DFT results

o-HfO$_2$ in Pca2$_1$, No. 29
functional: HSE06@PBE
theoretical energy band gap: 6.27 eV
experiment: HfO2 (phase not stated): band gap = 5.65 eV (300 K)

MgZnO2 in R-3m, -1.2% biaxial strain in the (0001) plane
functional: GLLB-SC
theoretical energy band gap: 4.98 eV
experiment: Mg0.5Zn0.5O (alloy): band gap = 4.5 eV (film, metastable solid solution)

CsSn2Br5 in I4/mcm
functional: HSE06@PBE
theoretical energy band gap: 3.25 eV
experiment: optical gap = 3.3 eV (powder, diffuse reflectance)

ScGaAl$_2$O$_6$ in R3, No. 146, ε_[0001] = +1.5%, uniaxial
functional: PBEsol
total energy per atom referenced to zero strain: 1.703 meV/atom
uniaxial stress (tension positive): 4.155 GPa

Ge$_2$Sc$_2$Te$_5$ in P$\bar{3}$m1, No. 164
functional: PBE
conduction-band effective mass: 0.45 m0

TaVN$_2$ in Cm, No. 8
functional: r2SCAN+rVV10
remark: doubtful: it includes the strain energy of another functional's geometry
formation energy: -0.99 eV atom⁻¹

SrCd$_4$S$_5$ in R$\bar{3}$m, No. 166, at p = 1.5 GPa
functional: PBEsol
conduction-band effective mass: 0.26 m0

Ti2Pt2AlP in R3m
functional: PET-OMat-S (machine-learned potential)
formation energy: -0.88 eV atom⁻¹